Within r2SCAN, Ti$_{3}$Tc$_{2}$Si$_{3}$C (#193) is found to have an average volume per atom of 13 A^3/atom.

CaGdIr2H4 (Amm2) was studied in r2SCAN, where its theoretical band gap equals 0.0 eV.

Within r2SCAN, tetragonal F₅RbTi (#83) is found to have a magnetic moment of 0.0 μB per atom.

g-carbon nitride (#187) (start: r²SCAN) was studied in GW (G₀W₀@r2SCAN), where its theoretical band gap equals 3.6 eV.

Within r2SCAN, NbRuSb half-Heusler is found to have an average volume per atom of 19 A^3/atom.

Within r2SCAN, Sr$_{2}$PdH$_{6}$ (#225) (NSP calculation) is found to have a ΔH$_{f}$ of -0.5 eV/atom.

Within r2SCAN, CdIn$_{3}$ (#166) is found to have a ΔH$_{f}$ of 0.0 eV/atom.

Within r2SCAN, Rb$_{2}$AuP (#63) is found to have a high-frequency dielectric constant ε$_{∞}$ of 5.94.

HfVNiRh5 (P4/mmm) (element: Ni) was studied in r2SCAN, with a core hole, where its mean E$_{B}$(Ni 2p3/2) with the core hole included equals 852.31 eV and its range of Ni 2p3/2 core-level binding energies across sites equals 0.00 eV.

Within r2SCAN, calcium thiocyanate (#14) is found to have a high-frequency dielectric constant ε$_{∞}$ of 3.27.

Cu2CdGeO4 (C222) (element: Cu) was studied in r2SCAN, where its r2SCAN ω$_{min}$ over optical modes at Γ and cell-doubling modes equals 22 1/cm.

Li$_{4}$CaSb$_{2}$ (#194) (temperature: 600, bands: hse06, doping: 20) was studied in Boltzmann transport at a constant relaxation time (r2SCAN's bands fitted to HSE06's, with spin-orbit coupling), where its n-type Seebeck coefficient S (CRTA, n = 10²⁰ cm⁻³, T = 600 K) equals -259 μV/K, its conductivity effective mass at an electron concentration of 10²⁰ cm⁻³ and 600 K equals 0.62 m0, its n-type Fermi surface complexity factor N$_{v}$*K* at 10²⁰ cm⁻³ and 600 K equals 4.5, its n-type PF_max (600 K, τ = 10 fs) equals 40.1 μW/(cm K²), its n-type PF_max (best axis, 600 K, τ = 10 fs) equals 75.1 μW/(cm K²) and its ratio of the maximum n-type power factor along the best axis to the worst-axis power factor at the same carrier concentration and 600 K equals 3.3.

Within r2SCAN, lithium zinc phosphate (#62) is found to have an average volume per atom of 10 A^3/atom. As measured, LiZnPO4 (Cc) has a volume of 12.02 Å³/atom (diffraction).

Within r2SCAN+rVV10, K2Li2Be3F10 (Fdd2) is found to have a ΔH$_{f}$ of -3.4 eV/atom.

Cs2LiVO4 (Cmc21) was studied in G₀W₀@r2SCAN, before the exciton, where its theoretical fundamental gap from G0W0 without electron–hole interaction equals 6.76 eV.

Within r2SCAN, LiAl$_{2}$B$_{4}$ (#71) is found to have a ΔH$_{f}$ of -0.2 eV/atom.

Within HSE06, PbTeO3 (Cc) is found to have a theoretical smallest direct gap of 4.10 eV.

Li$_{3}$H$_{2}$ (#166) was studied in rev-vdW-DF2, where its theoretical band gap equals 0.0 eV.

Within PBEsol, Zr$_{2}$ReIn (#123) is found to have an intrinsic resistivity at 300 K of 30 uOhm cm.

Within r2SCAN+rVV10, ilmenite-type NaMgCl$_{3}$ is found to have a ΔH$_{f}$ of -2.2 eV/atom.

LiMnAs (#129) was studied in r2SCAN+rVV10, where its conduction-band effective mass equals 2.02 m0.

Within r2SCAN+rVV10, KNb$_{2}$S$_{4}$ (#187) is found to have a Q$_{LSP}$ (−ε′/ε″) at 633 nm of 0.00, a reflectance at 633 nm of 28 %, a T$_{vis}$ (daylight, 10 nm thick film) of 58 % and a difference in %R between polarizations (λ = 633 nm) of 10 points.

Within PBEsol, Ti$_{3}$O$_{5}$F (#123) (wavelength: 633, thickness: 10) is found to have a b* (yellowness/blueness) of -14, a CIE 1976 a,b chroma of 14, a solar absorptance of a flat surface of 59 %, a T$_{vis}$ (daylight, 10 nm thick film) of 90 %, a width of the energy window where the principal components of Re ε differ in sign of 1.42 eV and a difference in %R between polarizations (λ = 633 nm) of 27 points.

RaBaCu4As4 (Cmmm) was studied in r2SCAN, where its mass per unit volume equals 7.10 g/cc, its energy relative to competing phases equals 7 meV/atom, its cohesive energy E$_{c}$ equals 3.63 eV/atom and its density of states at the Fermi level equals 0.47 per eV per atom.